Ca$_{2}$SnTe$_{3}$ (calcium tin telluride) [Immm, orthorhombic], +2% axial strain along [010] at fixed cross-section
functional: DFT (PBEsol)
remark: without LO-TO splitting
maximum zone-center phonon frequency (no LO-TO splitting): 180 cm^-1

Zr-W-Nb compound ZrWNb$_{2}$ [Fm$\bar{3}$m, cubic]
functional: DFT (PBEsol)
remark: without LO-TO splitting
maximum zone-center phonon frequency (no LO-TO splitting): 211 cm^-1

Lu-Nb-Al compound LuNbAl$_{4}$ [F$\bar{4}$3m, cubic]
functional: r2SCAN meta-GGA
remark: without LO-TO splitting
maximum zone-center phonon frequency (no LO-TO splitting): 500 cm^-1

ordered HgSe$_{0.75}$S$_{0.25}$ [Amm2, orthorhombic]
functional: Stillinger-Weber (force field)
remark: without LO-TO splitting
maximum zone-center phonon frequency (no LO-TO splitting): 343 cm^-1

CsCl-type cobalt monosilicide [Pm$\bar{3}$m, cubic], +1% strain applied along the [001] axis
functional: DFT-LDA
remark: without LO-TO splitting
maximum zone-center phonon frequency (no LO-TO splitting): 288 cm^-1
measured: unstrained CoSi (P213): highest zone-centre phonon = 420 cm⁻¹ (single crystal, infrared reflectivity)

InAl$_{5}$P$_{6}$ (indium aluminum phosphide) [R3, rhombohedral]
functional: r2SCAN meta-GGA
remark: without LO-TO splitting
maximum zone-center phonon frequency (no LO-TO splitting): 444 cm^-1

La-Y-Bi compound LaYBi$_{2}$ [R$\bar{3}$m, rhombohedral], +0.5% biaxial strain parallel to (10$\bar{1}$0)
functional: MACE-MPA-0 (machine-learned potential)
remark: without LO-TO splitting
maximum zone-center phonon frequency (no LO-TO splitting): 153 cm^-1

Sb2SSeTe [P21/m], +3% (010) biaxial strain, out-of-plane dimension fixed
functional: MACE-MPA-0+D3(BJ) (machine-learned potential)
remark: without LO-TO splitting
maximum zone-center phonon frequency (no LO-TO splitting): 228 cm^-1

TiVW2 [P4/mmm]
functional: HSE12
remark: without LO-TO splitting
maximum zone-center phonon frequency (no LO-TO splitting): 298 cm^-1

AuTaF$_{6}$ (gold tantalum fluoride) [P4$_{2}$/mcm, tetragonal]
functional: r2SCAN meta-GGA
remark: without LO-TO splitting
maximum zone-center phonon frequency (no LO-TO splitting): 688 cm^-1

Pb3MgS3Se [R3m]
functional: DFT (PBEsol)
remark: without LO-TO splitting
maximum zone-center phonon frequency (no LO-TO splitting): 266 cm^-1

NbAg4 [I4/m], -2% biaxial strain in the (001) plane
functional: HSE06 hybrid DFT
remark: without LO-TO splitting
maximum zone-center phonon frequency (no LO-TO splitting): 189 cm^-1

Mo$_{2}$Ti$_{3}$Ge$_{3}$C$_{8}$ [P3m1, trigonal], lattice parameters set to Ti$_{3}$Mo$_{2}$Si$_{3}$C$_{8}$ values
functional: DFT (PBEsol)
remark: without LO-TO splitting
maximum zone-center phonon frequency (no LO-TO splitting): 764 cm^-1

Sc-Ag-Zn-Al compound ScAgZnAl [F$\bar{4}$3m, cubic]
functional: DFT (PBEsol)
remark: without LO-TO splitting
maximum zone-center phonon frequency (no LO-TO splitting): 242 cm^-1

NaSrInF$_{6}$ (sodium strontium indium fluoride) [P312, trigonal]
functional: DFT (PBEsol)
remark: without LO-TO splitting
maximum zone-center phonon frequency (no LO-TO splitting): 485 cm^-1

ordered Hg$_{0.5}$Zn$_{0.5}$Se [Pmc2$_{1}$, orthorhombic], lattice parameters set to HgCdSe$_{2}$ values
functional: r2SCAN meta-GGA
remark: without LO-TO splitting
maximum zone-center phonon frequency (no LO-TO splitting): 175 cm^-1

gamma-indium monoselenide, strained +1.12% in shear between [1$\bar{1}$00] and [11$\bar{2}$0]
functional: DFT-LDA
remark: without LO-TO splitting
maximum zone-center phonon frequency (no LO-TO splitting): 230 cm^-1
measured: unstrained InSe (γ (3R), R3m): highest zone-centre phonon = 225 cm⁻¹ (single crystal, A1 nonpolar mode, Raman scattering)

Hf-Zn-Bi compound HfZnBi [I4/mmm, tetragonal]
functional: HSE06 hybrid DFT
remark: without LO-TO splitting
maximum zone-center phonon frequency (no LO-TO splitting): 176 cm^-1

spinel cadmium indate, +0.5% strain applied along the [001] axis
functional: DFT (PBEsol)
remark: without LO-TO splitting
maximum zone-center phonon frequency (no LO-TO splitting): 580 cm^-1

ordered GeS$_{0.5}$Se$_{1.5}$ [Cm, monoclinic]
functional: rVV10
remark: without LO-TO splitting
maximum zone-center phonon frequency (no LO-TO splitting): 374 cm^-1

AlB$_{2}$N$_{3}$ [P3m1, trigonal]
functional: r2SCAN meta-GGA
remark: without LO-TO splitting
maximum zone-center phonon frequency (no LO-TO splitting): 1176 cm^-1

lead thiosilicate (Pb$_{2}$SiS$_{4}$) [Ama2, orthorhombic]
functional: HSE06 hybrid DFT
remark: without LO-TO splitting
maximum zone-center phonon frequency (no LO-TO splitting): 524 cm^-1

CaTiPt$_{2}$Ge (calcium titanium platinum germanide) [I$\bar{4}$m2, tetragonal]
functional: HISS
remark: without LO-TO splitting
maximum zone-center phonon frequency (no LO-TO splitting): 280 cm^-1

TlTeH [P$\bar{1}$, triclinic], +1.6% equibiaxial strain in (100), other strain components zero
functional: rVV10
remark: without LO-TO splitting
maximum zone-center phonon frequency (no LO-TO splitting): 4210 cm^-1

Au-Sn compound Au$_{5}$Sn [C2/m, monoclinic]
functional: r2SCAN meta-GGA
remark: without LO-TO splitting
maximum zone-center phonon frequency (no LO-TO splitting): 129 cm^-1

Hf4Ru [I4/m]
functional: r2SCAN meta-GGA
remark: without LO-TO splitting
maximum zone-center phonon frequency (no LO-TO splitting): 165 cm^-1

HfZn5 [Cmmm]
functional: PET-MAD-S 1.6 (machine-learned potential)
remark: without LO-TO splitting
maximum zone-center phonon frequency (no LO-TO splitting): 196 cm^-1

AuCs$_{5}$O$_{2}$Te [P4/mmm, tetragonal]
functional: r2SCAN meta-GGA
remark: without LO-TO splitting
maximum zone-center phonon frequency (no LO-TO splitting): 570 cm^-1

NaCl-type gallium telluride, strained +2.25% in shear between [001] and [110]
functional: HISS
remark: without LO-TO splitting
maximum zone-center phonon frequency (no LO-TO splitting): 66 cm^-1
measured: unstrained GaTe (monoclinic layered, C2/m): highest zone-centre phonon = 280 cm⁻¹ (300 K, Raman spectroscopy)

NbPd2 [I4/mmm]
functional: r2SCAN meta-GGA
remark: without LO-TO splitting
maximum zone-center phonon frequency (no LO-TO splitting): 205 cm^-1

Pt$_{2}$TiS$_{2}$Se$_{4}$ [P3m1, trigonal], -1.5% biaxial strain parallel to (0001)
functional: r²SCAN+D3(BJ)
remark: without LO-TO splitting
maximum zone-center phonon frequency (no LO-TO splitting): 346 cm^-1

Mn-Ni-Ga compound MnNi$_{3}$Ga$_{2}$ [P$\bar{3}$m1, trigonal]
functional: r2SCAN meta-GGA
remark: without LO-TO splitting
maximum zone-center phonon frequency (no LO-TO splitting): 265 cm^-1